Computed values

Hf₄CN₃(110) (P4/mmm), thickness t = 4.5 Å
functional: r2SCAN+D3(BJ)+SOC
work function: 2.92 eV

Pb2MoO5 (C2/m), F substituting for O (site 3 of 4), 1 in 20
functional: DFT-HSE06
computed widest gap near the Fermi level: 2.239 eV
computed gap between filled and empty levels: 2.239 eV
net spin moment of the cell: 1 μB
experiment: undoped Pb2MoO5 (C2/m): band gap 4.25 eV (single crystal, optical absorption edge)

beta-WB(100) (Cmcm), thickness t = 9.5 Å
functional: DFT-r2SCAN
density of states within about 0.2 eV of the Fermi level: 0.403 states/eV per atom

Ir₄CaSi₂(001) (P4₂/mnm), thickness t = 3.8 Å
functional: DFT-r2SCAN
surface energy: 2.07 J/m²

LaNiO2 (P4/mmm)
functional: DFT-HSE06
largest spin moment on one atom: 1.030 μB

Ni₂YLaGe₄ (Amm2)
functional: SevenNet-0 (machine-learned potential)
lowest optical phonon at the zone centre (negative if imaginary): 17.61 cm⁻¹

Fe₂NbTaB₂ (Amm2), neutral vacant B site (Va_B) (site 1 of 2), 30-atom supercell
functional: DFT-r2SCAN
density of states within about 0.4 eV of the Fermi level: 0.442 states/eV per atom
spin polarisation near the Fermi level: -17.64 %
net spin moment of the cell: 21.29 μB
largest spin moment on one atom: 2.679 μB

Au2Sn3 (P63/mmc), (0001) surface, 13.1 Å film
functional: DFT-r2SCAN
mean distance to the nearest neighbour: 2.818 Å
distance between the film's outermost nuclei: 11.38 Å
shortest distance between two atoms: 2.752 Å

Na₂B₂Se₇ (P1̄), neutral vacant Se site (Va_Se) (site 2 of 4), 44-atom supercell, referenced to the pure elements
functional: DFT (LDA)
remark: doubtful: it includes the strain energy of another functional's geometry
formation energy: 0.83 eV

Al₄CuNi₂Co (P4mm)
functional: DFT-r2SCAN
density of states within about 0.4 eV of the Fermi level: 0.312 states/eV per atom
spin polarisation near the Fermi level: 7.07 %
largest spin moment on one atom: 0.776 μB

MoW₃Nb(010) (Fmm2), thickness t = 6.7 Å
functional: DFT-HSE06
work function: 4.86 eV

Co₆SrS₈ (R3̄), neutral vacant Co site (Va_Co), 30-atom supercell, referenced to the pure elements
functional: SevenNet-l3i5 (machine-learned potential)
formation energy: 1.29 eV

WNiO₄(010) (P2/c), thickness t = 5.6 Å
functional: DFT-HSE06
remark: not the ground state
electron affinity: 5.01 eV

bridgmanite (MgSiO₃), substitutional C on the O site (C_O) (4-fold site), 1-in-24 replacement
functional: DFT-r2SCAN
net spin moment of the cell: 2 μB
largest spin moment on one atom: 1.037 μB

PtS (P4₂/mmc), substitutional Ag on the Pt site (Ag_Pt), 1-in-16 replacement
functional: TASK
remark: doubtful: the moment doesn't fit the electron count, so bands are partly filled on this k-mesh
computed widest gap near the Fermi level: 0.323 eV
computed gap between filled and empty levels: 0.000 eV
experiment: undoped PtS (P42/mmc): band gap 0.64 eV (thermal gap)

PbBa₂Br₃I₃ (P6̄2m)
functional: DFT-HSE06
computed band gap: 3.77 eV

inverse trirutile WCr₂O₆, neutral vacant Cr site (Va_Cr), 36-atom supercell
functional: HSEsol
remark: not the ground state
computed widest gap near the Fermi level: 0.669 eV
computed gap between filled and empty levels: 0.390 eV
net spin moment of the cell: 18 μB
largest spin moment on one atom: 2.853 μB

InWO₄(010) (Cmmm), thickness t = 10.5 Å
functional: DFT-HSE06
computed band gap: 0.00 eV

AlAg₇ (C2/m), neutral Al on the Ag site (Al_Ag) (next to 12 Ag), silver-rich, 32 atoms/cell
functional: r2SCAN+D3(BJ)
remark: doubtful
formation energy: -0.15 eV

Fe₃ZrB₂ (P6/mmm)
functional: HSEsol
density of states within about 0.4 eV of the Fermi level: 0.417 states/eV per atom
spin polarisation near the Fermi level: 28.60 %
largest spin moment on one atom: 2.604 μB

RhLaBa₂(101) (P4/nmm), thickness t = 4.0 Å
functional: r2SCAN+SOC
remark: doubtful: it includes the strain energy of another functional's geometry
surface energy: 0.57 J/m²

ordered Nb₀.₇₅Ta₀.₂₅ (Fmmm)
functional: DFT-r2SCAN
computed band gap: 0.00 eV

MoNbTa₂Se₈ (P6̄m2), substitutional In on the Nb site (In_Nb), 1-in-4 replacement
functional: DFT-r2SCAN
remark: doubtful: the cells may differ in a second way, such as a distortion that only some of them made, so their differences needn't come from the stated change
density of states within about 0.4 eV of the Fermi level: 0.423 states/eV per atom

Al₂GaB₂As₅ (R3m), substitutional Sn on the Ga site (Sn_Ga), 1-in-4 replacement
functional: TASK
computed widest gap near the Fermi level: 0.895 eV
computed gap between filled and empty levels: 0.000 eV